Calculated properties

alpha-TiO (#12) was studied in r2SCAN+DMFT at 600 K with no U on the anions, where its DMFT optical conductivity integrated up to 0.5 eV, normalized to the band-structure value equals 107 %, its light transmittance τv (metal film, thickness 10 nm, DMFT) equals 45 %, its solar absorptance αs of a planar surface (DMFT) equals 45 %, its optical absorption coefficient α at λ = 5000 nm (DMFT) equals 13.3 per μm, its 5000 nm optical reflectivity within DMFT equals 67 % and its calculated paramagnetic-state gap in the dynamical mean-field theory calculation of optical properties equals 0.0 eV.
Ni₃Ba₂N₂ (#41) was studied in r2SCAN+DMFT at 600 K with no U on the anions, where its DMFT optical conductivity integrated up to 0.5 eV, normalized to the band-structure value equals 86 %, its light transmittance τv (metal film, thickness 10 nm, DMFT) equals 57 %, its solar absorptance αs of a planar surface (DMFT) equals 65.4 %, its optical absorption coefficient α at λ = 5000 nm (DMFT) equals 20.5 per μm, its 5000 nm optical reflectivity within DMFT equals 74 % and its calculated paramagnetic-state gap in the dynamical mean-field theory calculation of optical properties equals 0.0 eV.
MgTi5N6 (C2/m) was studied in r2SCAN+DMFT at 600 K with no U on the anions, where its DMFT optical conductivity integrated up to 0.5 eV, normalized to the band-structure value equals 91 %, its light transmittance τv (metal film, thickness 10 nm, DMFT) equals 75 %, its solar absorptance αs of a planar surface (DMFT) equals 40.7 %, its optical absorption coefficient α at λ = 5000 nm (DMFT) equals 47.4 per μm, its 5000 nm optical reflectivity within DMFT equals 95 % and its calculated paramagnetic-state gap in the dynamical mean-field theory calculation of optical properties equals 0.0 eV.
Ti₄ON₃ (#221) was studied in r2SCAN+DMFT at 600 K with no U on the anions, where its DMFT optical conductivity integrated up to 0.5 eV, normalized to the band-structure value equals 86 %, its light transmittance τv (metal film, thickness 10 nm, DMFT) equals 64 %, its solar absorptance αs of a planar surface (DMFT) equals 21.7 %, its optical absorption coefficient α at λ = 5000 nm (DMFT) equals 69.0 per μm, its 5000 nm optical reflectivity within DMFT equals 97 % and its calculated paramagnetic-state gap in the dynamical mean-field theory calculation of optical properties equals 0.0 eV.
PtCa₂O₄ (#139) was studied in r2SCAN+DMFT at 600 K with no U on the anions, where its DMFT optical conductivity integrated up to 0.5 eV, normalized to the band-structure value equals 35 %, its T_vis of a 10 nm film from DMFT equals 74.7 %, its DMFT-calculated solar-weighted absorptance of the optically smooth metal equals 82 %, its optical absorption coefficient α at λ = 633 nm (DMFT) equals 7.2 per μm, its 633 nm optical reflectivity within DMFT equals 18 % and its calculated paramagnetic-state gap in the dynamical mean-field theory calculation of optical properties equals 0.0 eV.
Within r2SCAN+DMFT at 600 K with no U on the anions, NiBi₂O₆ (#136) (remark: as a metal, which may be false) is found to have a DMFT optical conductivity integrated up to 0.5 eV, normalized to the band-structure value of 26 %, a light transmittance τv (metal film, thickness 10 nm, DMFT) of 60 %, a DMFT-calculated solar-weighted absorptance of the optically smooth metal of 76 %, an optical absorption coefficient α at λ = 633 nm (DMFT) of 18.6 per μm, a 633 nm optical reflectivity within DMFT of 26 % and a PM-state gap in the DMFT optical-response calculation of 0.0 eV.
NiBaN (#62) was studied in r2SCAN+DMFT at 600 K with no U on the anions, where its DMFT optical conductivity integrated up to 0.5 eV, normalized to the band-structure value equals 87 %, its light transmittance τv (metal film, thickness 10 nm, DMFT) equals 63 %, its solar absorptance αs of a planar surface (DMFT) equals 67.6 %, its optical absorption coefficient α at λ = 5000 nm (DMFT) equals 16.4 per μm, its 5000 nm optical reflectivity within DMFT equals 66 % and its calculated paramagnetic-state gap in the dynamical mean-field theory calculation of optical properties equals 0.0 eV.
Within r2SCAN+DMFT at 600 K with no U on the anions, HfTi5N6 (C2/m) is found to have a DMFT optical conductivity integrated up to 0.5 eV, normalized to the band-structure value of 91 %, a light transmittance τv (metal film, thickness 10 nm, DMFT) of 71 %, a solar absorptance αs of a planar surface (DMFT) of 26.4 %, an optical absorption coefficient α at λ = 5000 nm (DMFT) of 66.8 per μm, a 5000 nm optical reflectivity within DMFT of 96 % and a calculated paramagnetic-state gap in the dynamical mean-field theory calculation of optical properties of 0.0 eV.
Within r2SCAN+DMFT at 600 K with no U on the anions, TiHfN₂ (#123) is found to have a DMFT optical conductivity integrated up to 0.5 eV, normalized to the band-structure value of 89 %, a light transmittance τv (metal film, thickness 10 nm, DMFT) of 67 %, a solar absorptance αs of a planar surface (DMFT) of 24.3 %, an optical absorption coefficient α at λ = 5000 nm (DMFT) of 73.6 per μm, a 5000 nm optical reflectivity within DMFT of 97 % and a calculated paramagnetic-state gap in the dynamical mean-field theory calculation of optical properties of 0.0 eV.
epsilon-Ti2N (P42/mnm) was studied in r2SCAN+DMFT at 600 K with no U on the anions, where its DMFT optical conductivity integrated up to 0.5 eV, normalized to the band-structure value equals 92 %, its light transmittance τv (metal film, thickness 10 nm, DMFT) equals 25 %, its solar absorptance αs of a planar surface (DMFT) equals 46.7 %, its optical absorption coefficient α at λ = 5000 nm (DMFT) equals 34.3 per μm, its 5000 nm optical reflectivity within DMFT equals 90 % and its calculated paramagnetic-state gap in the dynamical mean-field theory calculation of optical properties equals 0.0 eV.
Within r2SCAN+DMFT at 600 K with no U on the anions, VO₂(B) is found to have a DMFT optical conductivity integrated up to 0.5 eV, normalized to the band-structure value of 40 %, a light transmittance τv (metal film, thickness 10 nm, DMFT) of 80 %, a DMFT-calculated solar-weighted absorptance of the optically smooth metal of 77 %, an optical absorption coefficient α at λ = 633 nm (DMFT) of 14.0 per μm, a 633 nm optical reflectivity within DMFT of 15 % and a PM-state gap in the DMFT optical-response calculation of 0.0 eV. As measured, it has a band gap of 0.6 eV (give or take 0.1, in a phase that strain holds, at an unstated temperature, by infrared spectroscopy and ellipsometry, on a twinned crystal).
Ti₅Ga₂N₃ (#166) was studied in r2SCAN+DMFT at 600 K with no U on the anions, where its DMFT optical conductivity integrated up to 0.5 eV, normalized to the band-structure value equals 101 %, its light transmittance τv (metal film, thickness 10 nm, DMFT) equals 25 %, its solar absorptance αs of a planar surface (DMFT) equals 41.4 %, its optical absorption coefficient α at λ = 5000 nm (DMFT) equals 25.7 per μm, its 5000 nm optical reflectivity within DMFT equals 84 % and its calculated paramagnetic-state gap in the dynamical mean-field theory calculation of optical properties equals 0.0 eV.
Within r2SCAN+DMFT at 600 K with no U on the anions, TiOF (#123) is found to have a DMFT optical conductivity integrated up to 0.5 eV, normalized to the band-structure value of 75 %, a light transmittance τv (metal film, thickness 10 nm, DMFT) of 90 %, a solar absorptance αs of a planar surface (DMFT) of 41.5 %, an optical absorption coefficient α at λ = 5000 nm (DMFT) of 43.9 per μm, a 5000 nm optical reflectivity within DMFT of 96 % and a calculated paramagnetic-state gap in the dynamical mean-field theory calculation of optical properties of 0.0 eV.
IrInO₄ (#14) was studied in r2SCAN+DMFT at 600 K with no U on the anions, where its DMFT optical conductivity integrated up to 0.5 eV, normalized to the band-structure value equals 97 %, its T_vis of a 10 nm film from DMFT equals 59.4 %, its DMFT-calculated solar-weighted absorptance of the optically smooth metal equals 69 %, its optical absorption coefficient α at λ = 633 nm (DMFT) equals 23.6 per μm, its 633 nm optical reflectivity within DMFT equals 26 % and its calculated paramagnetic-state gap in the dynamical mean-field theory calculation of optical properties equals 0.0 eV.
Within r2SCAN+DMFT at 600 K with no U on the anions, ZnTi3N2 (P63/mmc) is found to have a DMFT optical conductivity integrated up to 0.5 eV, normalized to the band-structure value of 97 %, a light transmittance τv (metal film, thickness 10 nm, DMFT) of 24 %, a solar absorptance αs of a planar surface (DMFT) of 40.9 %, an optical absorption coefficient α at λ = 5000 nm (DMFT) of 25.6 per μm, a 5000 nm optical reflectivity within DMFT of 83 % and a calculated paramagnetic-state gap in the dynamical mean-field theory calculation of optical properties of 0.0 eV.
Within r2SCAN+DMFT at 600 K with no U on the anions, Sc4TiN5 (I4/mmm) is found to have a DMFT optical conductivity integrated up to 0.5 eV, normalized to the band-structure value of 107 %, a T_vis of a 10 nm film from DMFT of 67.4 %, a DMFT-calculated solar-weighted absorptance of the optically smooth metal of 64 %, an optical absorption coefficient α at λ = 633 nm (DMFT) of 7.5 per μm, a 633 nm optical reflectivity within DMFT of 18 % and a calculated paramagnetic-state gap in the dynamical mean-field theory calculation of optical properties of 0.0 eV.
Within r2SCAN+DMFT at 600 K with no U on the anions, Ca2PdO4 (I4/mmm) is found to have a DMFT optical conductivity integrated up to 0.5 eV, normalized to the band-structure value of 82 %, a T_vis of a 10 nm film from DMFT of 73.6 %, a DMFT-calculated solar-weighted absorptance of the optically smooth metal of 71 %, an optical absorption coefficient α at λ = 633 nm (DMFT) of 21.2 per μm, a 633 nm optical reflectivity within DMFT of 30 % and a calculated paramagnetic-state gap in the dynamical mean-field theory calculation of optical properties of 0.0 eV.
Within r2SCAN+DMFT at 600 K with no U on the anions, ZnTi₄N₂ (#63) is found to have a DMFT optical conductivity integrated up to 0.5 eV, normalized to the band-structure value of 96 %, a light transmittance τv (metal film, thickness 10 nm, DMFT) of 26 %, a solar absorptance αs of a planar surface (DMFT) of 45.4 %, an optical absorption coefficient α at λ = 5000 nm (DMFT) of 25.5 per μm, a 5000 nm optical reflectivity within DMFT of 83 % and a calculated paramagnetic-state gap in the dynamical mean-field theory calculation of optical properties of 0.0 eV.
Ti₂CaO₄ (#63) was studied in r2SCAN+DMFT at 600 K with no U on the anions, where its DMFT optical conductivity integrated up to 0.5 eV, normalized to the band-structure value equals 82 %, its light transmittance τv (metal film, thickness 10 nm, DMFT) equals 81 %, its solar absorptance αs of a planar surface (DMFT) equals 67.7 %, its optical absorption coefficient α at λ = 5000 nm (DMFT) equals 20.2 per μm, its 5000 nm optical reflectivity within DMFT equals 76 % and its calculated paramagnetic-state gap in the dynamical mean-field theory calculation of optical properties equals 0.0 eV.
Ti₄GeN₂ (#63) was studied in r2SCAN+DMFT at 600 K with no U on the anions, where its DMFT optical conductivity integrated up to 0.5 eV, normalized to the band-structure value equals 95 %, its light transmittance τv (metal film, thickness 10 nm, DMFT) equals 30 %, its solar absorptance αs of a planar surface (DMFT) equals 43.7 %, its optical absorption coefficient α at λ = 5000 nm (DMFT) equals 26.0 per μm, its 5000 nm optical reflectivity within DMFT equals 84 % and its calculated paramagnetic-state gap in the dynamical mean-field theory calculation of optical properties equals 0.0 eV.
Within r2SCAN+DMFT at 600 K with no U on the anions, Ti₃N₂ (#167) is found to have a DMFT optical conductivity integrated up to 0.5 eV, normalized to the band-structure value of 97 %, a T_vis of a 10 nm film from DMFT of 27.9 %, a DMFT-calculated solar-weighted absorptance of the optically smooth metal of 47 %, an optical absorption coefficient α at λ = 633 nm (DMFT) of 59.4 per μm, a 633 nm optical reflectivity within DMFT of 52 % and a calculated paramagnetic-state gap in the dynamical mean-field theory calculation of optical properties of 0.0 eV.
Within r2SCAN+DMFT at 600 K with no U on the anions, Ti3O (P-31c) is found to have a DMFT optical conductivity integrated up to 0.5 eV, normalized to the band-structure value of 103 %, a light transmittance τv (metal film, thickness 10 nm, DMFT) of 21 %, a solar absorptance αs of a planar surface (DMFT) of 43.6 %, an optical absorption coefficient α at λ = 5000 nm (DMFT) of 14.2 per μm, a 5000 nm optical reflectivity within DMFT of 69 % and a calculated paramagnetic-state gap in the dynamical mean-field theory calculation of optical properties of 0.0 eV.
Within r2SCAN+DMFT at 600 K with no U on the anions, Ti₄CN₃ (#166) is found to have a DMFT optical conductivity integrated up to 0.5 eV, normalized to the band-structure value of 91 %, a light transmittance τv (metal film, thickness 10 nm, DMFT) of 62 %, a solar absorptance αs of a planar surface (DMFT) of 38.5 %, an optical absorption coefficient α at λ = 5000 nm (DMFT) of 57.8 per μm, a 5000 nm optical reflectivity within DMFT of 95 % and a calculated paramagnetic-state gap in the dynamical mean-field theory calculation of optical properties of 0.0 eV.
Within r2SCAN+DMFT at 600 K with no U on the anions, Ni₂TlSbO₆ (#146) (remark: as a metal, which may be false) is found to have a DMFT optical conductivity integrated up to 0.5 eV, normalized to the band-structure value of 5 %, a light transmittance τv (metal film, thickness 10 nm, DMFT) of 74 %, a DMFT-calculated solar-weighted absorptance of the optically smooth metal of 81 %, an optical absorption coefficient α at λ = 633 nm (DMFT) of 8.4 per μm, a 633 nm optical reflectivity within DMFT of 20 % and a PM-state gap in the DMFT optical-response calculation of 0.0 eV.
Within r2SCAN+DMFT at 600 K with no U on the anions, TaTiN (#156) is found to have a DMFT optical conductivity integrated up to 0.5 eV, normalized to the band-structure value of 80 %, a solar absorptance αs of a planar surface (DMFT) of 45 %, a 5000 nm optical reflectivity within DMFT of 84 % and a calculated paramagnetic-state gap in the dynamical mean-field theory calculation of optical properties of 0.0 eV.
Within r2SCAN+DMFT at 600 K with no U on the anions, V₂SnO₆ (#162) is found to have a DMFT optical conductivity integrated up to 0.5 eV, normalized to the band-structure value of 77 %, a T_vis of a 10 nm film from DMFT of 78.6 %, a DMFT-calculated solar-weighted absorptance of the optically smooth metal of 73 %, an optical absorption coefficient α at λ = 633 nm (DMFT) of 8.1 per μm, a 633 nm optical reflectivity within DMFT of 14 % and a calculated paramagnetic-state gap in the dynamical mean-field theory calculation of optical properties of 0.0 eV.